Computed values

Task: estimate the DFT (PBEsol) result for Li2PdIn (F-43m) (wavelength: 532, thickness: 10).
Answer: CIELAB b* 24, metric chroma (C*) 24, solar absorptance αs (flat surface) 20 %, light transmittance τv of a layer of thickness 10 nm under daylight illumination 61 %, width of the energy window where the principal components of Re ε differ in sign 0.00 eV and polarization contrast in reflectance at 532 nm 0 points

Task: estimate the HSE06, on the structure from B3LYP result for CaTiO3 (R-3c).
Answer: high-frequency dielectric constant (HSE06) 5.05
Experimentally, CaTiO3 (Pnma) has an electronic permittivity of 6 (from n squared).

Task: estimate the r2SCAN meta-GGA result for Ho5Pt2Te2 (Cmce) (remark: without scattering by electrons; metallic, and in good metals electrons carry most of the heat; the lattice part leaves out scattering by electrons, so may be too high).
Answer: κ_lat along the a axis at 300 K from the phonon Boltzmann equation in r2SCAN 0.98 W/m·K, lattice contribution to the thermal conductivity along b at 300 K (Boltzmann transport, r2SCAN meta-GGA) 1.07 W/m·K, c-axis lattice thermal conductivity at 300 K from the Boltzmann transport equation with r2SCAN 1.13 W/m·K, directionally averaged lattice thermal conductivity κl at 300 K for a monoisotopic composition (Peierls–Boltzmann equation, r2SCAN) 1.06 W/m·K and r2SCAN-BTE phonon thermal conductivity at 300 K, maximised over all directions 1.13 W/m·K

Task: estimate the G0W0@r2SCAN result for Sc2ZrAg (Fm-3m).
Answer: G0W0 quasiparticle lifetime of electrons 2 eV above the Fermi level 3.12 fs, electron inelastic mean free path λ at 2 eV in the G0W0 approximation 0.8 nm, electron inelastic mean free path λ at 5 eV in the G0W0 approximation 0.4 nm, quasihole lifetime at 2 eV from one-shot GW 2.1 fs and G0W0 hole inelastic mean free path at 2 eV 0.8 nm

Q: What does r2SCAN meta-GGA give for ZrS (P4/nmm)?
A: The ΔEf is -1.66 eV atom⁻¹.

Q: What does r2SCAN meta-GGA give for KSmB12 (Fm-3m)?
A: The crystal density is 3.69 g/cm³, the formation energy ΔEcp relative to the most competing phases is -61 meV atom⁻¹ and the electronic DOS g(EF) is 0.05 per eV per atom.

Task: estimate the derived from AMSET without the carriers' screening of phonons (r2SCAN's bands fitted to HSE06's, with spin-orbit coupling), and from the phonons' Boltzmann equation (r2SCAN+rVV10) result for CIPS (CuInP2S6) (Cc).
Answer: dimensionless figure of merit at 900 K, optimised over electron concentration, with the phonon thermal conductivity scaled from 300 K 0.321

Task: estimate the r2SCAN meta-GGA result for Zr4RhGa (I422).
Answer: G 38 GPa and elastic modulus 104 GPa

Task: estimate the r2SCAN meta-GGA result for SrCa4O5 (C2/m).
Answer: net spin moment 0.00 Bohr magnetons per atom

Task: estimate the r2SCAN meta-GGA result for CaCe2N3 (C2/m).
Answer: ΔEf -1.57 eV atom⁻¹

Task: estimate the r2SCAN meta-GGA result for the (150) surface of Sr2AuN (Cmcm).
Answer: surface energy σ 0.56 J/m²

Task: estimate the HSE06 hybrid DFT result for double perovskite strontium yttrium tantalate.
Answer: volume per atom 14.0 Å^3/atom
In the lab, it shows a volume of 14.04 Å³/atom (293 K, diffraction).

Task: estimate the r2SCAN, from the optical spectrum result for SrLaCuSi3 (Cmmm).
Answer: intraband plasma frequency 2.84 eV

Q: What does r2SCAN meta-GGA give for SrSnTeO6 (P312)?
A: The ΔEf is -1.96 eV atom⁻¹.

Q: What does r2SCAN meta-GGA give for Ti3Si (P63/mmc)?
A: The volume per atom is 15.4 Å^3/atom.

Task: estimate the r2SCAN meta-GGA result for MgCd2ZnTe4 (I-4).
Answer: crystal density 5.17 g/cm³, formation energy ΔEcp relative to the most competing phases 8 meV atom⁻¹ and energy of cohesion 2.48 eV atom⁻¹